Computed values

1. Pt₅Si₃ (Pbam), (010)-oriented surface: DFT-r2SCAN surface energy per unit area 1.20 J m⁻²
2. Ga₂Te₅ (P4/mcc): r2SCAN+rVV10 incompressibility 23 GPa
3. MgNi₃C (Pm3̄m): DFT-r2SCAN E_form -0.11 eV/atom
4. Al6As4O15 (P-1), temperature: 300: DFT-r2SCAN r2SCAN-BTE phonon thermal conductivity at 300 K, maximised over all directions 20.85 W/mK, isotope-pure κ_ph at T = 300 K, averaged over directions (BTE, r2SCAN) 13.64 W/mK, four-phonon contribution to the total scattering rate of heat-carrying phonons at 300 K (BTE, r2SCAN) 4.7 %, thermal-conductivity-weighted median phonon mean free path at 300 K from r2SCAN BTE calculations 118.7 nm, r2SCAN-BTE κ_l ∥ a at 300 K 20.84 W/mK, κ_lat,b (300 K, BTE, r2SCAN) 15.99 W/mK
5. KSbO₃ (R3̄), temperature: 300: DFT-r2SCAN r2SCAN-BTE phonon thermal conductivity at 300 K, maximised over all directions 8.19 W/mK, isotope-pure κ_ph at T = 300 K, averaged over directions (BTE, r2SCAN) 6.40 W/mK, four-phonon contribution to the total scattering rate of heat-carrying phonons at 300 K (BTE, r2SCAN) 5.3 %, thermal-conductivity-weighted median phonon mean free path at 300 K from r2SCAN BTE calculations 38.5 nm, r2SCAN-BTE κ_l ∥ a at 300 K 8.19 W/mK, κ_lat,b (300 K, BTE, r2SCAN) 8.19 W/mK
6. V₂Mo₃O₁₄ (Pna2₁): r2SCAN+U, of the electrons alone, at long wavelengths linear birefringence 0.094, refractive index 2.289
7. CsBaCrN₃ (Cmce), (001)-oriented surface, non-spin-polarized: DFT-r2SCAN surface energy per unit area 0.30 J m⁻²
8. PoO₂ (Fm3̄m), non-spin-polarized: DFT-HSE06 calculated minimum direct band gap 4.31 eV, crystal density 10.03 g/cm³; vs experiment: PoO2 (Fm-3m): density = 8.9 g/cm³
9. SrAg₂Sn₂ (I4/mmm): DFT-r2SCAN net magnetization 0.00 μB per atom
10. MoO₂ (I4/m): r2SCAN+U largest local moment 1.17 μB, magnetization 0.53 T, energy of the lowest non-ferromagnetic order relative to the ferromagnetic state 34 meV per magnetic atom
11. Sr₂RhMoO₆ (I4/m): r2SCAN+U (remark: the magnetic order is undecided) net magnetization 0.10 μB per atom
12. ordered Sn₀.₁₂₅Ge₀.₈₇₅Te (R3m): Boltzmann equation in r2SCAN+rVV10 κ_L,max/κ_L,min at 300 K (r2SCAN, BTE) 1.48, r2SCAN BTE phonon thermal conductivity κ_ph in the direction of poorest heat conduction at 300 K 1.76 W/mK, mean ratio of phonon line width to phonon frequency at 300 K (DFT-BTE, r2SCAN) 1.81 %, mean phonon thermal conductivity κ_ph at 300 K calculated using r2SCAN with van der Waals corrections 2.33 W/mK
13. Rb2Co2PtTe6 (P-31m): DFT-r2SCAN E_form -0.49 eV/atom
14. Al₂SiAs₂Se₂ (P4̄2m): a fit to the RPA's screening (on r2SCAN's bands) range-separation parameter μ 1.20 Å⁻¹
15. Li₂CdSi (P6₃/mmc): r2SCAN+rVV10 G 35 GPa, modulus of elasticity in tension 83 GPa
16. Sc₂MgTiB₄N₂ (R3m): DFT-r2SCAN crystal density 3.87 g/cm³, decomposition energy (negative if stable) 81 meV per atom, cohesive energy of the solid 6.08 eV/atom, density of states at the Fermi level 0.16 per eV per atom
17. HfPd₂Au₃ (C2/m): DFT-r2SCAN crystal density 16.15 g/cm³, decomposition energy (negative if stable) 101 meV per atom, cohesive energy of the solid 4.56 eV/atom, density of states at the Fermi level 0.45 per eV per atom
18. Sc₂Hf₂C₂NCl₂ (P3̄m1): DFT-r2SCAN crystal density 6.67 g/cm³, decomposition energy (negative if stable) 37 meV per atom, cohesive energy of the solid 6.53 eV/atom, density of states at the Fermi level 0.11 per eV per atom
19. Mg₂TaN₃ (Cmc2₁): HSEsol net magnetization 0.00 μB per atom
20. (Se₆)(Te₃Se₃) (R3): r2SCAN+rVV10 volume 29.1 Å3/atom
21. Ra₆IrPt (R3): isotropic Eliashberg theory in r2SCAN isotropic Eliashberg T_c (r2SCAN) 0.0 K
22. Hf5ReOs4 (R-3m): phonons alone in r2SCAN, at 300 K electron MFP at 300 K from r²SCAN 57.8 nm
23. Fe₄AlGe (C2/m): DFT-r2SCAN E_form -0.11 eV/atom
24. CuBe₄ (I4/m): DFT-r2SCAN E_form -0.05 eV/atom
25. AgO (P6₂22): DFT-r2SCAN calculated bandgap energy 0.00 eV; vs experiment: AgO (P21/c): band gap = 1.1 eV (upper end of a quoted experimental range)
26. LaMgAsO (P4/nmm): DFT-HSE06 volume 20.4 Å3/atom
27. orthorhombic Co₂P: DFT-r2SCAN crystal density 7.75 g/cm³, decomposition energy (negative if stable) 50 meV per atom, cohesive energy of the solid 4.69 eV/atom, density of states at the Fermi level 0.25 per eV per atom; vs experiment: density = 7.4 g/cm³ (pycnometry)
28. Sr₃PbS₄ (Pm3̄m): r2SCAN+rVV10 crystal density 4.61 g/cm³, decomposition energy (negative if stable) -2 meV per atom, cohesive energy of the solid 4.70 eV/atom
29. Ta₈MoGa₂Sn (P3̄m1): DFT-r2SCAN net magnetization 0.00 μB per atom
30. LiVO3 (P21/c), (100) surface: DFT-r2SCAN (remark: perhaps lowered by a distortion) surface energy per unit area 0.45 J m⁻²
31. MgGeO3 (R3c): G₀W₀@r2SCAN (with r2SCAN's spin-orbit coupling added) smallest direct bandgap in single-shot GW (G₀W₀) with spin–orbit effects 5.67 eV, calculated energy difference between the lowest direct and fundamental quasiparticle gaps (G₀W₀ including spin–orbit coupling) 0.08 eV
32. KNi₂In₉ (P6/mmm), (112̄1)-oriented surface, non-spin-polarized: DFT-r2SCAN surface energy per unit area 0.56 J m⁻²